Computed values

[a test of r2SCAN's magnetic order (no splitting calculated)] Sr₂YReO₆ double perovskite: average altermagnetic splitting ⟨ΔE⟩ from HSE06 = 0.000 eV
[DFT-PBE] CeP [Fm-3m]: mass density = 5.81 g/cm³, energy above the convex hull of competing phases = -216 meV/atom, cohesive energy per atom = 5.45 eV per atom, D(E_F) = 1.80 per eV per atom; vs expt.: density 5.56 g/cm³ (X-ray)
[DFT-r2SCAN] Hf2Ni21Be6 [Fm-3m] (remark: the magnetic order is undecided): largest atom-resolved magnetic moment = 0.58 μB, magnetization = 0.12 T, magnitude of the spin polarisation P at the Fermi energy = 57 %
[PBEsol+DMFT at 600 K, paramagnetic] rhombohedral CrCl₃, double counting: following, kelvin: 600: paramagnetic DFT+DMFT gap = 2.0 eV, largest dynamically screened local magnetic moment along a single axis in the paramagnetic phase (DMFT) = 3.0 μB, largest single-axis instantaneous local moment from dynamical mean-field theory = 3.21 μB; vs expt.: CrCl3 (R-3): optical gap 1.76 eV (single crystal, low-temperature absorbance)